Heusler Ni2FeSi (Fm-3m): calculated and measured properties

Lattice constant a. Measurements give 5.563 Å (X-ray diffraction). Calculations give 5.576 Å with DFT (PBEsol) and 5.651 Å with DFT (PBE).